Computed values

| Compound | Symmetry | System | Method | Remark | Bulk modulus [GPa] | expt. |
|---|---|---|---|---|---|---|
| MnMo5 | #65 | - | PBEsol | not the ground state | 224 | - |
| FeNi7B4 | #35 | - | r²SCAN | - | 266 | - |
| PdFe5B2 | Immm | - | PBEsol | - | 217 | - |
| Cr2Cu3Ge | P63/mmc | - | SevenNet-0 (machine-learned potential) | not the ground state | 105 | - |
| NbCu2 | #139 | - | r²SCAN | - | 168 | - |
| Ru4Ir5 | #139 | - | PBEsol | - | 371 | - |
| mu-Ta6Ni7 | - | - | PET-OMat-S (machine-learned potential) | - | 205 | - |
| Hf2AlC MAX phase | P63/mmc | - | HSE06 | - | 144 | - |
| MgLuNi2P2 | #164 | using the MgLaNi2P2 cell parameters | SevenNet-l3i5 (machine-learned potential) | - | 72 | - |
| LuGe (lutetium monogermanide) | #63 | - | PBEsol | - | 92 | - |
| NiSe (nickel selenide) | #63 | - | MACE-MPA-0 (machine-learned potential) | - | 113 | - |
| TaWSi2C4 | P3m1 | - | PET-OMAD-S (machine-learned potential) | - | 220 | - |
| Mg4IrPtIn2 | #187 | - | r²SCAN | - | 92 | - |
| 4H-gallium selenide | - | - | rVV10 | - | 31 | GaSe (P-6m2): bulk modulus = 34 GPa (give or take 2, by compression) |
| CaGeSe2 | #227 | - | vdW-DF3-opt2 | - | 56 | - |
| ReFe | #51 | - | PET-OMat-S (machine-learned potential) | - | 272 | - |
| Ba5Bi2OSe | P4/mmm | - | r²SCAN | - | 35 | - |
| Mg3HgZnSe5 | R3m | - | PET-MAD-S 1.6 (machine-learned potential) | - | 49 | - |
| Fe7Ru3PdNi3 | #99 | - | PET-OMat-S (machine-learned potential) | - | 142 | - |
| RuIrO4 | #31 | - | SevenNet-0 (machine-learned potential) | - | 243 | - |
| PtPdCo3 | #44 | - | MACE-MPA-0 (machine-learned potential) | - | 199 | - |
| LaPtAs | #109 | - | PBEsol | - | 118 | - |
| Ti7Cu | #139 | - | PET-OMat-S (machine-learned potential) | - | 104 | - |
| ordered Pt2AuIn0.5Ga0.5 | #123 | - | PET-MAD-S 1.6 (machine-learned potential) | - | 158 | - |